First-principles data

formula; space group; functional; remark; result; experiment
elpasolite BiAgCs2Br6; -; DFT (PBE); -; lattice constant a 11.478 Å; a = 11.25 Å (cubic double perovskite, single crystal, 298 K)
InF3; R-3c; DFT (PBE); -; calculated band gap 4.0 eV; band gap 8.2 eV
LaRu4Sb12; Im-3; rev-vdW-DF2; -; "elastic constant C33 196 GPa; elastic constant C44 39.3 GPa; elastic constant C66 39.3 GPa"; -
type-II clathrate Na3Si17; -; BLYP; -; volume 21 Å³/atom; -
Bi2Mo2O9; P21/c; DFT (PBE); the highest of several in any direction; LO phonon at Γ 901 cm⁻¹; -
rock-salt SnTe; Fm-3m; rev-vdW-DF2; negative for an imaginary frequency, though too near zero to be told from a real one; TO phonon at Γ -13.7 cm⁻¹; zone-centre TO phonon 3.2 meV (rock salt, 4 K)
LuNaS2; R-3m; LAK; -; "lattice constant a 3.910 Å; lattice constant c 19.764 Å"; a = 3.885, c = 19.87 Å (α-NaFeO2 type, X-ray diffraction)
Ho-211 (CuHo2BaO5); -; DFT (PBE); 4f moments left out; spin moment of Cu 0.54 μB; -
Sn4Ba8S15; Pca21; DFT-LDA; -; volume 27 Å³/atom; -
GaYBa2Te5; Cmc21; BEEF-vdW; -; energy of formation -1.3 eV/atom; -
orthorhombic PbCsBr3; Pnma; MS2; -; calculated least direct gap 2.11 eV; -
cubic perovskite MnTlCl3; -; BEEF-vdW; -; volume 27 Å³/atom; -
cubic perovskite KMnF3; Pm-3m; PBE+U; -; bulk modulus 58 GPa; bulk modulus 64.89 GPa (cubic perovskite, 298 K, adiabatic, from single-crystal elastic constants, ultrasonic pulse)
YAH (AlYO3); -; r2SCAN+D3; -; volume 12 Å³/atom; volume 12.34 Å³/atom (diffraction)
delta-Er2S3; P21/m; revPBE; -; "lattice constant a 10.181 Å; lattice constant b 4.028 Å; lattice constant c 17.705 Å; cell angle β 98.60 degrees"; -
antigorite (Mg48Si34O147H62); -; r2SCAN+rVV10; -; "lattice constant a 7.198 Å; lattice constant b 9.212 Å; lattice constant c 43.269 Å; cell angle β 91.17 degrees"; -